Computed values

formula; space group; case; theory; remark; result; measured
PbTiO3; Amm2, No. 38; -; PBE+U; -; average volume per atom 12.8 Å^3/atom; PbTiO3 (P4mm): volume 12.66 Å³/atom (90 K, diffraction)
ZrVN2; Pmm2, No. 25; -; DFT (PBEsol); doubtful: it includes the strain energy of another functional's geometry; E_form -1.29 eV per atom; -
rock-salt SnTe; Fm-3m; +3% biaxial strain in the (001) plane, other dimensions held; DFT (PBEsol); -; "mean nearest-neighbour (NN) spacing 3.143 angstrom; smallest first-neighbour distance of tellurium 3.143 angstrom; maximum first-shell bond length around tellurium 3.237 angstrom"; -
RhCuAl4; Cmmm, No. 65; -; vdW-DF-C09; -; average volume per atom 16.7 Å^3/atom; -